SbB3N4 in Cm, no. 8 was studied in DFT-HSE06, where its computed direct band gap equals 0.804 eV.

SrNiO3 in P63mc (-1.5% biaxial strain in the (11-20) plane) was studied in SCAN0, where its computed direct band gap equals 4.233 eV.

CuNCO in P2_1/m, no. 11 was studied in TPSSh, where its computed direct band gap equals 4.042 eV.

M'-type YTaO4 was studied in DD-r²SCANH, where its computed direct band gap equals 7.070 eV. Experimentally, YTaO4 (C2/c) has a band gap of 5.0 eV (transmittance).